Simulation summary

Formula; Space group; System; Functional; Computed smallest direct gap [eV]; measured
BaCu2Se2; Pnma; (010) surface, 8.3 Å film; HSE; 1.790; bulk BaCu2Se2 (Pnma): band gap 1.63 eV (diffuse reflectance)
KPZn; -; slab cut parallel to the (11-20) plane, around 10 Å in thickness, indices relative to the ordered structure's axes; HSE; 1.799; -
GeSi; #51; -; HSE; 1.023; -
ZrS2; R-3m; sheet, 1 layer; r2SCAN+D3(BJ); 2.029; -